Simulation summary

| Crystal | Symmetry | System | expt. | Functional | Remark | Result |
|---|---|---|---|---|---|---|
| Zr2Ge | I4/mcm | (103) surface | - | r2SCAN | - | vacuum work function 3.59 eV |
| intermetallic Ba₃Pd₂Au₃ | #63 | - | - | r2SCAN | - | formation energy -0.73 eV atom⁻¹ |
| pseudobrookite-type CoTi₂O₅ | - | - | - | PBEsol | - | total magnetic moment per atom 0.00 μ_B/atom |
| HfSiAs | #129 | - | - | r2SCAN | - | volume 17.7 Å³/atom |
| Nb₃SbTe₃ | #176 | - | - | r2SCAN | - | elastic shear modulus 39 GPa; Young's modulus (Y) 99 GPa |
| Zr3NbC4 | R-3m | - | - | r2SCAN | - | volume 12.6 Å³/atom |
| Mn3Al5 | I4/mmm | - | - | r2SCAN | - | elastic shear modulus 86 GPa; Young's modulus (Y) 200 GPa |
| Cu3TaTe4 | P-43m | - | - | r²SCAN+rVV10 | - | mass density 7.12 g/cm³; ΔE vs. competing phases -70 meV atom⁻¹; cohesive energy per atom 4.14 eV atom⁻¹ |
| Gd₃FeO₆ (gadolinium iron oxide) | #36 | - | - | derived from displacements and Berry phases for the dielectric response (r²SCAN) | - | mean infrared-active phonon frequency 228 cm⁻¹ |
| SrV₄O₁₀ (strontium vanadium oxide) | #2 | - | - | r²SCAN, at 300 K with vibrations | - | V(300 K) from r2SCAN with phonon contributions 12.88 Å³/atom |
| ErIrGe2 | Immm | - | - | r2SCAN | - | elastic shear modulus 58 GPa; Young's modulus (Y) 153 GPa |
| Dy₂Se₂S | #62 | - | - | HSE06 | 4f levels left out | computed band gap E_g 1.11 eV |
| Mg₂Si₅N₈ | #9 | - | - | Boltzmann equation in the hybrid HSE06 | - | off-diagonal fraction κ_OD/κ_L at 300 K from phonon Boltzmann transport at the HSE06 level 7.15 %; lattice thermal conductivity anisotropy κ_max/κ_min at 300 K (HSE06) 1.7; phonon thermal conductivity κ_ph at 300 K in the direction of poorest heat conduction, calculated with HSE06 7.96 W/(m K); HSE06 average phonon linewidth-to-frequency ratio at 300 K 1.2 %; average κ_L at 300 K (HSE06, BTE) 10.61 W/(m K) |
| Ni₂Ga₂Si (nickel gallium silicide) | #164 | - | - | r2SCAN | - | compression modulus 159 GPa |
| SrCa₄(PO₄)₃F | #173 | - | - | r2SCAN | - | volume 12.7 Å³/atom |
| intermetallic Ta₈Mn | #139 | - | - | r2SCAN | - | volume 17.2 Å³/atom |
| PtIn₆Ge₂O₉ | #225 | - | - | BSE on r²SCAN | - | O K-edge XLD 0.00 Mb; BSE core-exciton binding energy of the first O K-edge peak -0.6 eV |
| Ta₂Se₉ (tantalum selenide) | #2 | - | - | Boltzmann equation in r²SCAN+rVV10 | - | r2SCAN BTE coherent share of κ_lat at 300 K 8.44 %; highest-to-lowest directional ratio of lattice thermal conductivity κ_l at 300 K obtained by solving the BTE with r2SCAN force constants 6.58; 300 K lattice thermal conductivity (LTC) in the lowest-κ direction from r2SCAN Boltzmann transport calculations 0.55 W/(m K); average frequency-normalised phonon linewidth at 300 K (Boltzmann transport, r2SCAN) 2.27 %; r2SCAN BTE lattice thermal conductivity at 300 K, averaged over x, y and z 1.63 W/(m K) |
| SrSiN₂ | #14 | - | optical gap 4.2 eV (roughly, at an unstated temperature) | r2SCAN | - | computed band gap E_g 3.40 eV |
| AlGeTe₃ | #162 | - | - | r²SCAN+rVV10 | - | static dielectric constant 14.1 |
| FeSb₃O₇ | #4 | - | - | r2SCAN | - | computed band gap E_g 1.34 eV |
| CuInCr₄Te₈ (copper indium chromium telluride) | #216 | - | - | r2SCAN | - | volume 27.2 Å³/atom |
| CaCd7O8 | P-6m2 | - | - | HSE06 | - | total magnetic moment per atom 0.00 μ_B/atom |
| InSnTe (indium tin telluride) | #166 | - | - | r2SCAN | - | elastic shear modulus 12 GPa; Young's modulus (Y) 30 GPa |
| intermetallic La₂IrCu | #11 | - | - | r²SCAN, for the best-conducting or the mean polarisation | above a zero of ε1 at 1.81 eV that is too damped to count | E_pl of the lowest plasmon mode (best-conducting or average polarization) 12.01 eV |
| GaAl₂N₃ (gallium aluminum nitride) | #36 | - | - | a calculation of effective masses (r²SCAN on HSE06's structure, without spin-orbit coupling) | - | splitting between the top two valence bands at the VBM 0.11 eV |
| Cu(NH3)2(C2N3)2 | P21/c | - | - | r²SCAN+rVV10 | - | elastic shear modulus 8 GPa; Young's modulus (Y) 20 GPa |
| CuAu-ordered CuGaS₂ | - | - | - | r²SCAN's bands fitted to HSE06's (with spin-orbit coupling) | - | E_CBM − E_VBM of the bands used (HSE06+SOC) 1.73 eV |
| intermetallic NpRu₆Al₅ | #65 | - | - | Meep, on r²SCAN | - | photomask dense-line image contrast 97.1 %; two-pitch best-focus delta of the mask 5.9 nm |
| intermetallic Ba₂Bi(112) surface | #139 | - | - | r²SCAN+rVV10 | - | surface energy σ 0.51 J/m^2 |
| NiV2O4(SO3)2 | P-1 | - | - | r²SCAN+U | - | compression modulus 78 GPa |
| intermetallic Y₃Cu₂Ga₃ | #63 | - | - | r2SCAN | - | hyperbolic bandwidth 0.00 eV; metric chroma (C*) 10; CIELAB lightness 75; CIELAB a* 1; color coordinate b* 10; smallest principal value of ħω_p 2.40 eV |